First-principles data

## Sc2GaN3 (Pmmm)
DFT-PBEsol results
computed band gap: 0.5 eV

## Ca3SiO5 (P-43m)
DFT-PBEsol results
Poisson's ratio (Hill average): 0.323
longitudinal speed of sound in a polycrystal: 7.327 km/s
transverse speed of sound in a polycrystal: 3.746 km/s
elastic Debye temperature: 524.7 K

## ScGaN2 (Pmc2_1)
DFT-PBEsol results
volume: 13 Å³ per atom

## MoN (P6_3/mmc), at 1.5 GPa
DFT-PBEsol results
density of states within about 0.2 eV of the Fermi level: 0.378 states/eV per atom

## WMo2S4Te2 (Cm), uniaxial strain ε = +2% along [010]
r²SCAN+D3(BJ) results
lowest optical phonon at the zone centre (negative if imaginary): 90.24 cm⁻¹

## BaAuIn3 (I4mm), +2% biaxial strain in the (110) plane
PET-MAD-S 1.6 (machine-learned potential) results
remark: without LO-TO splitting
highest zone-center phonon frequency: 143 cm⁻¹

## YAg2In4 (P4/mmm)
HISS results
volume: 23 Å³ per atom

## Ti3Rh (Pm-3n), on the lattice of Ti3Au
DFT-HSE06 results
computed band gap: 0.0 eV

## Ga2Al2B3Sb7 (I-4m2)
DFT (LDA) results
volume: 23 Å³ per atom

## TiAlNb2O8 (C222)
AM05 results
remark: doubtful: it includes the strain energy of another functional's geometry
energy of mixing from TiNbO4 and AlNbO4 in the I-4m2 structure: -17.13 meV/atom

## 2H-BaNiO3 (P6_3/mmc)
DFT-r2SCAN results
volume: 13 Å³ per atom
measured: volume = 13.20 Å³/atom (diffraction)

## CdTiTeO6 (P312), in the MgTiTeO6 lattice
DFT-PBEsol results
lowest optical phonon at the zone centre (negative if imaginary): 63.99 cm⁻¹
mean electronic relative permittivity: 5.061
long-wavelength refractive index (mean over directions): 2.250
birefringence (extraordinary less ordinary index): -0.307

## PtFe3 (R-3m)
EAM (force field) results
lowest optical phonon at the zone centre (negative if imaginary): 56.00 cm⁻¹

## Mo3HfCN3 (P4mm)
DFT-PBEsol results
remark: without LO-TO splitting
highest zone-center phonon frequency: 579 cm⁻¹

## Ta3Nb3CN2 (P3m1)
PET-OMAD-S (machine-learned potential) results
lowest optical phonon at the zone centre (negative if imaginary): 44.28 cm⁻¹

## CaYAu2Ge2 (P-3m1)
HSEsol results
computed band gap: 0.0 eV